Calculations on Cs2Cd(SeO3)2 (space group R-3m) with hybrid DFT (HSE06) yield an atomic volume of 19.1 A^3/atom. Measurements on it find a volume of 18.52 Å³/atom (298 K, diffraction).
With r²SCAN, with independent particles, we obtain for OsP<sub>2</sub>RhSr (space group I-4m2) a film k at 365 nm of 1.93 and a thin-film refractive index (n) at λ = 365 nm of 2.36.
Calculations on AgAlAuInTe<sub>4</sub> (space group I-4) (temperature: 300, bands: hse06, carriers: electrons, doping: 19) with perturbation theory (r²SCAN) yield an electronic relative permittivity ε<sub>el</sub> provided to AMSET of 10.4.
Calculations on Hf<sub>2</sub>IrRh (space group Cmcm) with r²SCAN, with independent particles yield a film k at 193 nm of 2.49, a thin-film refractive index (n) at λ = 193 nm of 1.86 and an absorber thickness for OD = 3 at λ = 193 nm of 43 nm.
With DFT (r2SCAN), we obtain for Cu<sub>2</sub>SSiTe<sub>3</sub>Zn (space group Cm) a theoretical bandgap of 0.56 eV.
Calculations on a (100)-oriented surface of Bi<sub>2</sub>Nb<sub>3</sub>Te<sub>5</sub> (space group I-43m) with r²SCAN+rVV10 yield a work function φ of 4.58 eV.
With DFT (r2SCAN), we obtain for B<sub>2</sub>Fe<sub>2</sub>W (space group P4<sub>2</sub>/mnm) a shear modulus G of 151 GPa and a Young's modulus E of 380 GPa.
Calculations on L12 Fe<sub>3</sub>Ga (space group Pm-3m) with DFT (r2SCAN) yield a ρ of 8.16 g/cm^3, an energy relative to competing phases of -26 meV/atom, a cohesive energy per atom of 4.33 eV per atom and an electronic DOS g(E<sub>F</sub>) of 0.39 per eV per atom.
Calculations on AgGaP<sub>4</sub>Si<sub>2</sub> (space group I-4) (carriers: holes, per-atom: 0.1) with DFT (r2SCAN) yield a superconducting T<sub>c</sub> at 0.1 holes/atom (r2SCAN) of 8.1 K, an anisotropic T<sub>c</sub> at a doping of 0.1 holes per atom (r2SCAN) of 8.3 K, a r2SCAN electron-phonon coupling constant λ at a doping of 0.1 holes per atom of 0.85 and a r2SCAN logarithmically averaged phonon energy ħω_log at a doping of 0.1 holes per atom of 14.5 meV.
Calculations on YTc2 (space group C2/c) with DFT (r2SCAN) yield an atomic volume of 18.5 A^3/atom. In the lab, YTc2 (P63/mmc) shows a volume of 18.43 Å³/atom (diffraction).
With r²SCAN+rVV10, we obtain for La<sub>5</sub>PdSe<sub>4</sub> (space group I4/mmm) a magnetic moment of 0.00 μB per atom.
Calculations on Y2Mg2Ru (space group I4/mmm) with r²SCAN+rVV10 yield an ω<sub>p</sub> (maximum over directions) of 5.13 eV and a plasma frequency anisotropy (ω<sub>p</sub>,max − ω<sub>p</sub>,min) of 1.04 eV.
Calculations on ZnAlAsSe (space group Pmm2) with r²SCAN+rVV10 yield a shear modulus G of 36 GPa and a Young's modulus E of 92 GPa.
With DFT (r2SCAN), we obtain for LiMoN<sub>2</sub> (space group R3m) (remark: the magnetic order is undecided) a largest atomic magnetic moment of 0.10 Bohr magnetons, a μ<sub>0M</sub> of 0.08 T, an abs((N_↑ − N_↓)/(N_↑ + N_↓)) at E<sub>F</sub> of 29 % and an energy gain of the FM state over the most stable alternative spin configuration of 3.2 meV per magnetic atom.
Calculations on Os<sub>7</sub>Pr<sub>23</sub>Tl<sub>4</sub> (space group P6<sub>3</sub>mc) with DFT (PBEsol) yield an E<sub>form</sub> of -0.13 eV per atom.
With DFT (r2SCAN), we obtain for the (101) surface of KNbN2 (space group I-42d) an IP of 3.06 eV.
Calculations on LaSnTe (space group P4/nmm) with r²SCAN+rVV10 yield an E<sub>form</sub> of -1.27 eV per atom.
With DFT (r2SCAN), we obtain for InTe<sub>6</sub>Y<sub>3</sub> (space group R3) a shear modulus G of 15 GPa and a Young's modulus E of 42 GPa.
Calculations on BaK<sub>4</sub>Rb (space group P-3m1) with DFT (r2SCAN) yield an E<sub>form</sub> of 0.03 eV per atom.
Calculations on a (0001)-oriented surface of AgGeScSe<sub>3</sub> (space group R3m) with DFT (r2SCAN) yield a surface energy of 0.28 J/m^2.
Calculations on K<sub>5</sub>Li<sub>2</sub>Te<sub>2</sub> (space group P4/nmm) (compare: mixture) with LDA against the same mixture relaxed again yield a LDA decomposition energy (compound minus competing-phase mixture) of 15 meV/atom.
With DFT (r2SCAN), we obtain for IrBe5 (space group F-43m) an atomic volume of 8.7 A^3/atom.
With DFT (r2SCAN), we obtain for C<sub>3</sub>Cd<sub>4</sub>Ti<sub>5</sub> (space group R-3m) an electron-phonon resistivity at 300 K along the direction of highest conductivity of 12.20 uOhm cm, a resistivity anisotropy ρ<sub>max</sub>/ρ<sub>min</sub> of 5.54, a phonon contribution to the resistivity at 77 K (Ziman formula, r2SCAN meta-GGA) of 2.45 uOhm cm, a phonon-limited (1/ρ)(dρ/dT) at T = 300 K from r2SCAN of 0.397 % per K, a Drude momentum relaxation time at T = 300 K calculated with r²SCAN of 16.6 fs and a ħω_p (r²SCAN) of 4.19 eV.
With r²SCAN+rVV10, we obtain for a (312)-oriented surface of Be<sub>4</sub>MgSe<sub>5</sub> (space group I-4) a surface energy of 0.65 J/m^2.